DFT results

At the MACE-MPA-0 (machine-learned potential) level, a neutral Hg monovacancy (site 1 of 4) in ordered HgS0.125Te0.875 (space group Fmm2, no. 42) (32-atom cell, from the pure elements) shows an E_f of 0.6 eV.

According to HSE, a neutral Ga vacancy (site 2 of 2) in MgRh4ZnGa2 (space group P4/mmm) (32-atom cell, from the pure elements) (remark: doubtful: it includes the strain energy of another functional's geometry) has an E_f of 4.9 eV.

According to r²SCAN, a Cl substitutional on O in Al1 B2 Lu1 O6 (space group R-3, no. 148) (1 in 24) has a computed largest gap near EF of 3.457 eV and a computed HOMO-LUMO gap of 2.049 eV.

According to rev-vdW-DF2, HfCl4 (hafnium(IV) chloride) (space group P2/c, no. 13) has an atomic volume of 27 Å³/atom. In experiments on HfCl4 (P2/c), the volume is 27.35 Å³/atom (diffraction).

According to r²SCAN, an Au substitutional on Pt in Mg2 Pd1 Pt1 (space group Cmmm, no. 65) (12.5% Au) has an average DOS within approximately ±0.4 eV of the Fermi level of 0.254 states/eV per atom.

At the HISS level, Cd2 Cu1 In1 Se4 (space group Cm, no. 8) shows a computed VBM–CBM gap of 1.1 eV. Measurements on Cd2 Cu1 In1 Se4 (alloy, F-43m) find a band gap of 1.05 eV.

According to N12, N substituting for O in Ba2FeNbO6 (space group Fm-3m) (1 in 24) (remark: not the ground state; doubtful: it includes the strain energy of another functional's geometry) has a substitutional energy of 4.2 eV.

At the r²SCAN level, the (110) surface of TiNi8 (space group I4/mmm) (15.8 Å film) shows a vacuum work function of 4.7 eV.

According to HSE, an Ag substitutional on Mg in Ca5 Mg1 (space group P-6m2, no. 187) (1 in 4) has a substitutional energy of -0.9 eV.

According to HSE12s, the (110) surface of C1 Hf4 N3 (space group P4/mmm, no. 123) (4.5 Å film) has a vacuum work function of 2.9 eV.

At the r²SCAN level, a neutral Ru-on-Si antisite (site 3 of 3) in Pd2 Pt1 Ru3 Si3 (space group Pm, no. 6) (36-atom cell) shows an average DOS within approximately ±0.4 eV of the Fermi level of 0.655 states/eV per atom.

At the TM level, a (110) thin film of Au1 Ca3 Pd2 (about 7 Å thick) shows a computed VBM–CBM gap of 0.0 eV.

At the r²SCAN level, the (110) surface of Cu2 Hg1 Se2 Si1 Te2 (space group Fmm2, no. 42) (14.8 Å film) shows a mean distance to the closest neighbouring atom of 2.431 Å, a film thickness (nucleus to nucleus) of 14.70 Å and a shortest interatomic distance d_min of 2.238 Å.

According to r²SCAN+SOC, the (110) surface of Pt10GeSi4 (space group C2/m) (10.7 Å film) has an average DOS within approximately ±0.2 eV of the Fermi level of 0.398 states/eV per atom.

According to MS0, a Cl substitutional on Br in Br6 Cs1 Mn1 Sc1 (space group P312, no. 149) (5.56% Cl) has a net spin magnetization integrated over the cell of 15 Bohr magnetons and a maximum local spin moment of 4.555 Bohr magnetons.

According to GGA-PBEsol, V substituting for Zn in ZnTe (space group F-43m) (25% V) has a net spin magnetization integrated over the cell of 3 Bohr magnetons and a maximum local spin moment of 2.490 Bohr magnetons.